Calculated properties

- Mg2Co10As3P (C2): DFT-r2SCAN (remark: doubtful: it relaxed to a cell whose proportions differ from the given one's by over 8%) formation energy per atom -0.1 eV/atom
- Ag1 C6 F5 (Cmcm), +3.38% shear strain between [001] and [100]: rev-vdW-DF2 directionally averaged hole effective mass (harmonic mean) 0.974 mₑ, strain energy 0.170 meV/atom, shearing stress 0.116 GPa
- C1 Mo2 (Pnma): DFT-r2SCAN density of electronic states g(E) within roughly 0.4 eV on either side of the Fermi level 0.502 states/eV per atom
- Au2 P4 Pb3 Zn2 (P-3m1), +3.6% shear strain between [11-20] and [0001]: DFT-HSE06 density of electronic states g(E) within roughly 0.4 eV on either side of the Fermi level 0.145 states/eV per atom
- wurtzite CdTe (P63mc): DFT-PBEsol directionally averaged hole effective mass (harmonic mean) 0.167 mₑ, Hill shear modulus 13.80 GPa, Young's modulus E in the Hill approximation 37.31 GPa, elastic constant C11 61.14 GPa, elastic constant C12 35.10 GPa; vs experimental value: CdTe (F-43m): hole mass 0.72 mₑ (of the heavy hole), shear modulus 14.2 GPa; CdTe (zincblende, F-43m): Young's modulus 37 GPa
- Fe6 P4 Zr1 (P-6m2): DFT-PBEsol volume per atom 11 Å3/atom
- Ga1 N3 Y2 (Amm2): DFT-r2SCAN CBM effective mass 0.21 mₑ
- Ge1 S2 (I-42d), +2% biaxial strain in the (100) plane, other dimensions held: DFT-r2SCAN CBM effective mass 0.82 mₑ
- NbCu3Al (Cmcm), +0.75% uniaxial strain along [001]: PET-OMAD-S (machine-learned potential) volume per atom 13 Å3/atom
- Pt5PdS12 (C2/m), +1.6% uniaxial strain along [100]: rev-vdW-DF2 directionally averaged hole effective mass (harmonic mean) 1.380 mₑ, strain energy 2.129 meV/atom, uniaxial stress (tension positive) 2.247 GPa
- Ge2 Nb3 Si1 V3 (P-62m), no spin: DFT-r2SCAN a 6.794 Å, unit cell dimension c 3.395 Å, density 7.400 g/cm^3, average nearest-neighbor distance ⟨dNN⟩ 2.541 Å
- Ba1 Na2 Se4 Si1 (I-42m): SG4 calculated minimum vertical band gap 2.202 eV
- AgTiSnS4 (Imma), -2% uniaxial strain along [001]: DFT-r2SCAN density of electronic states g(E) within roughly 0.4 eV on either side of the Fermi level 0.309 states/eV per atom, strain energy 1.413 meV/atom, uniaxial stress (tension positive) -1.028 GPa
- Ag1 Au2 In2 Sn1 (R3m), -1.2% biaxial strain in the (0001) plane: DFT-r2SCAN volume per atom 23 Å3/atom
- Ge2SeTe (Pmn21), +1.2% biaxial strain in the (010) plane: DFT (LDA) calculated VBM–CBM gap 0.6 eV
- CsNaMnH6 (F-43m): DFT-PBEsol formation energy per atom 0.0 eV/atom
- ordered Cd0.5Hg0.5Se (P4/mmm), at 0.5 GPa: DFT-r2SCAN a 4.005 Å, unit cell dimension c 17.43 Å, density 8.387 g/cm^3, average nearest-neighbor distance ⟨dNN⟩ 2.830 Å, shortest center-to-vertex distance in the Cd coordination polyhedron 2.823 Å, longest Cd–X distance (X = first-shell neighbor) 2.851 Å
- CoSn (P21/c): PET-OMat-S (machine-learned potential) formation energy per atom 0.1 eV/atom; vs experimental value: CoSn (P6/mmm): formation enthalpy -7 kcal/mol (298 K)
- Bi1 I6 In1 K2 (R3): MACE-MPA-0 (machine-learned potential) lowest Γ-point phonon frequency excluding acoustic modes (imaginary reported as negative) 25.34 cm^-1
- MoSSe (P3m1): HSE06+D3(BJ) calculated VBM–CBM gap 1.0 eV; vs experimental value: MoSSe (Janus 1H monolayer, P3m1): optical gap 1.75 eV (monolayer, 77 K, photoluminescence)
- Al1 Fe1 Ru1 Ta1 (F-43m): optB88-vdW Hill shear modulus 125.2 GPa, Young's modulus E in the Hill approximation 318.2 GPa, elastic constant C11 403.1 GPa, elastic constant C12 144.8 GPa, elastic constant C44 122.7 GPa
- Si2CO6 (C2): PET-OMat-S (machine-learned potential) volume per atom 11 Å3/atom
- F6 In1 Sb1 (R-3), -2.25% biaxial strain in the (0001) plane: DFT-PBEsol (remark: doubtful) directionally averaged hole effective mass (harmonic mean) 1.549 mₑ
- Co1 Mn1 Pd2 (I4/mmm): DFT-HSE06 density of electronic states g(E) within roughly 0.2 eV on either side of the Fermi level 0.374 states/eV per atom, spin polarization near the Fermi level -43.42 %, largest atomic spin magnetic moment 4.239 μ_B